formula  space group  experiment  theory  bulk modulus [GPa]
LaRu2Ge2  No. 139  -  r²SCAN  124
ZnMnO2  No. 166  -  r2SCAN+U  176
vanadium dioxide fluoride  No. 15  -  r2SCAN+U+rVV10  34
IrSi2  No. 127  -  r²SCAN  205
Ti8C3N4  P1  -  r²SCAN  245
RuIr2  No. 194  -  r²SCAN  366
WC-type ruthenium monoboride  -  bulk modulus = 261 GPa (powder)  r²SCAN  326
Ni9Al4Si12  No. 216  -  r²SCAN  170
RhCdSn  No. 216  -  r²SCAN  109
Na2O2  I41/acd  -  r²SCAN  54
Ti4ZnN2  No. 63  -  r²SCAN  193
KCuHfTe3  Cmcm  -  r2SCAN+rVV10  32
Ni3In2Sb  No. 164  -  r²SCAN  118
wurtz-kesterite copper zinc silicon selenide  -  -  r²SCAN  70
BaZr4Tc3As  No. 129  -  r²SCAN  42
ReAu11Bi6Sb12Te6  P3  -  r²SCAN  74
Co2TiSi  No. 123  -  r²SCAN  197
Cs2SiTe3  No. 12  -  r2SCAN+rVV10  12
Ba3NiO4  R-3  -  r2SCAN+U+rVV10  81
Bi4MgS7  No. 164  -  r2SCAN+rVV10  38
zinc tin diphosphide  No. 115  ZnSnP2 (chalcopyrite, I-42d): bulk modulus = 69.4 GPa (298 K)  r²SCAN  75
LiTi2Ta2N5  No. 166  -  r²SCAN  218
AgSbSe  No. 62  -  r2SCAN+rVV10  47
Ruddlesden–Popper LiLaTiO4  -  -  r²SCAN  129
MnCrZrO7  No. 147  -  r2SCAN+U+rVV10  60
Mn2FeRh4Sb  No. 59  -  r²SCAN  190
Y3ThGe3  No. 161  -  r²SCAN  72
KCaLaF6  Cmcm  -  r²SCAN  70
Ti3C2N  Immm  -  r²SCAN  276
Ba3BeO4  No. 167  -  r2SCAN+rVV10  80
CrHf2N4  P63/mmc  -  r²SCAN  211
Au2SiS3  No. 2  -  r2SCAN+rVV10  21